Calculated properties

tetragonal MgSc2Se4 in P-42m, no. 111 by LAK → mean atomic volume 30.0 A^3/atom
rhombohedral SnSiS3 in R3c, no. 161 by r2SCAN+rVV10 (remark: doubtful) → mean atomic volume 26.1 A^3/atom
Sr3Mg2Al4 in C2/m by PBEsol → mean atomic volume 27.5 A^3/atom
monoclinic HfZrSnS2Te3Se in Cm, no. 8 by rVV10 → mean atomic volume 29.1 A^3/atom
Ir3Ru in Fmmm by r2SCAN → mean atomic volume 14.1 A^3/atom
orthorhombic ScZr7 in Immm, no. 71 by PET-OMAD-S (machine-learned potential) → mean atomic volume 22.5 A^3/atom
rhombohedral ZnSe in R-3m, no. 166 by r2SCAN+D3(BJ) → mean atomic volume 22.7 A^3/atom; vs experiment: ZnSe (F-43m): volume 22.76 Å³/atom (diffraction)
monoclinic In2Pd4SnSbBi2 in Cm, no. 8 by HSE06 → mean atomic volume 22.5 A^3/atom
hexagonal TaCu2 in P6/mmm, no. 191 by PET-OMat-S (machine-learned potential) → mean atomic volume 13.8 A^3/atom
trigonal Ag2Al3 in P-3m1, no. 164 by EAM (force field) → mean atomic volume 19.3 A^3/atom
hexagonal HfCuZn in P-6m2, no. 187 by MACE-MPA-0 (machine-learned potential) → mean atomic volume 16.1 A^3/atom
monoclinic CsBC2F8 in P21/m, no. 11 by r2SCAN → mean atomic volume 14.7 A^3/atom; vs experiment: volume 15.45 Å³/atom (diffraction)
tetragonal Hf2FePtSb2 in I-42d, no. 122 by PET-OMat-S (machine-learned potential) → mean atomic volume 20.1 A^3/atom
monoclinic PdRh3Ni in Cm, no. 8 by r2SCAN → mean atomic volume 13.4 A^3/atom
AlSiS3 in P-31m by BEEF-vdW → mean atomic volume 19.6 A^3/atom
monoclinic Mg2ZnAl3Sb3Te3 in Cm, no. 8 by WC → mean atomic volume 30.9 A^3/atom